crystal, symmetry, system, method, remark, result, expt.
orthorhombic Pt7Ag5, Pmm2, -, PBEsol, -, density of states within about 0.4 eV of the Fermi energy 0.755 states/eV per atom, -
monoclinic ScBi2AlO6, P2_1/c, -, PBEsol, -, shortest interatomic distance 1.924 Å, -
SrPtAgGa2, P4/nmm, -, r2SCAN, -, a 4.498 Å; length of lattice vector c 10.26 Å; ρ 8.480 g/cc; mean nearest-neighbour distance 2.711 Å; shortest interatomic distance 2.484 Å, -
Sc8ZnCuSe2S4, C2/m, -, r2SCAN, -, mean interatomic distance between copper and its 6 nearest neighbouring atoms 2.654 Å; mean interatomic distance between zinc and its 6 nearest neighbouring atoms 2.681 Å, -
carlfriesite (CaTe3O8), -, "O-site P (site 2 of 4), 1 in 16", r2SCAN, -, total magnetic moment per cell 1 μB; largest atomic spin magnetic moment 0.171 μB, -
Sr4Zn3F14, P-62m, -, r2SCAN, -, E_f -3.54 eV atom⁻¹, -
monoclinic Cs3KAu2P2, Pm, "neutral P vacancy (site 1 of 2), 32-atom cell", r2SCAN, -, average outward breathing displacement of the defect's nearest neighbours -0.133 Å; maximum displacement of a host atom from its unrelaxed position 0.345 Å, -
tetragonal Pd5InSe, P4/mmm, "In-site Sn, 1 in 4", SG4, -, substitution energy E_sub -0.08 eV, -
chalcopyrite CuBSe2, I-42d, "B-site Cr, 1 in 10", r2SCAN, -, calculated widest DOS gap near the Fermi level EF 1.180 eV; calculated energy gap between occupied and unoccupied states 0.000 eV, -
tetragonal Rh3Al, I4/mmm, "Al-site Hg, 1 in 8", PBEsol, -, density of states within about 0.4 eV of the Fermi energy 0.879 states/eV per atom, -
hexagonal Ti5Sn3, P6_3/mcm, "Ti-site Ta (15-fold site), 1 in 20", r2SCAN, -, substitution energy E_sub 0.87 eV, -
monoclinic Zr2VN2(1 0 0) surface, C2/m, 9.0 Å film, HSE06, doubtful, magnetic moment per atom 0.31 μB per atom, -
monoclinic PdNiSi2, P2_1/m, -, SevenNet-0 (machine-learned potential), -, bulk elastic modulus 156 GPa, -
triclinic AsNbO4, P-1, -, DSH, -, calculated widest DOS gap near the Fermi level EF 4.558 eV; calculated energy gap between occupied and unoccupied states 4.558 eV, -
rhombohedral Cs2Cu3SnF12, R-3m, "neutral Cs vacancy, 36-atom cell, from the pure elements", r²SCAN+D3(BJ), not the ground state; doubtful: it includes the strain energy of another functional's geometry, formation enthalpy 5.82 eV, -
tetragonal Ti5Co4Al, P4/mmm, -, EAM (force field), doubtful: it relaxed to a cell whose proportions differ from the given one's by over 8%; without LO-TO splitting, maximum zone-center phonon frequency (no LO-TO splitting) 299 cm-1, -
L21 ThAu2In(1 1 0) surface, -, 10.0 Å film, PET-OMat-S (machine-learned potential), -, surface energy per unit area 0.92 J/m2, -
SiO2, I41/amd, "N substituting for O (site 1 of 3), 6.25% N", LDA, -, total magnetic moment per cell 1 μB; largest atomic spin magnetic moment 0.522 μB, -
trigonal EuAl2Ge2, P-3m1, -, r2SCAN, -, magnetic moment per atom 1.38 μB per atom, "saturation moment per atom 1.4 μB (trigonal CaAl2Si2-type, single crystal, 2 K, isothermal magnetization)"
orthorhombic LaIrZn(1 0 0) surface, Pnma, 10.6 Å film, r²SCAN+SOC, -, electron work function 4.01 eV, -
monoclinic Ti6Al2PN, C2/m, -, PBEsol, -, density of states within about 0.4 eV of the Fermi energy 0.689 states/eV per atom; Voigt–Reuss–Hill shear modulus 77.84 GPa; Young's modulus E in the Hill approximation 195.8 GPa; highest zone-center phonon frequency of the computed cell 611.9 cm-1; alloy formation enthalpy from the Cmcm parent compounds Ti3AlN and Ti3AlP 19.46 meV atom⁻¹; VRH Poisson's ratio 0.258, -
trigonal TaTiMoAl8Ni, P3m1, -, LAK, -, density of states within about 0.4 eV of the Fermi energy 0.371 states/eV per atom, -
tetragonal CsNiC2N2Cl, I4/mmm, "Ni-site Cu (next to 4 C), 1 in 4", PBEsol+SOC, "doubtful: the run may have ended in a false, metastable or unconverged electronic or spin state", total magnetic moment per cell 2.997 μB; largest atomic spin magnetic moment 1.408 μB; largest magnitude of the atomic orbital moment μL 0.117 μB, -
La2PbI2, P-3m1, "sheet, 1 layer", HSE06+D3(BJ), doubtful: it includes the strain energy of another functional's geometry, E_f -1.43 eV atom⁻¹, -
monoclinic dilithium cuprate, C2/m, "O-site Se, 1 in 12", optPBE-vdW, doubtful: it includes the strain energy of another functional's geometry, substitution energy E_sub 3.66 eV, -
clinopyroxene CaFeGe2O6(0 0 1) surface, -, 5.2 Å film, PBEsol, -, surface energy per unit area 0.82 J/m2, -
monoclinic potassium hexafluoroarsenate(V), C2/m, "(0 1 0) surface, 7.7 Å film", PBEsol, -, electron affinity χ 4.04 eV, -
tetragonal LiCd2GaS4, I-42m, "Cd-site Bi, 1 in 8", TASK, -, total magnetic moment per cell 1 μB; largest atomic spin magnetic moment 0.389 μB, -
monoclinic TaSn3S4Se4, Pm, -, r²SCAN+D3(BJ), -, mean interlayer distance 6.064 Å, -
Ga3Al2N2As3, Cm, "neutral As interstitial, 40-atom cell, from the pure elements", r²SCAN+D3(BJ), -, formation enthalpy 2.43 eV, -
MgRh4In3, I4/mmm, "Tl substituting for In (site 1 of 2), 16.7% Tl", r²SCAN+SOC, -, density of states within about 0.4 eV of the Fermi energy 0.250 states/eV per atom, -
SrMnZrN3, P21/m, -, r2SCAN, doubtful, bulk elastic modulus 96 GPa, -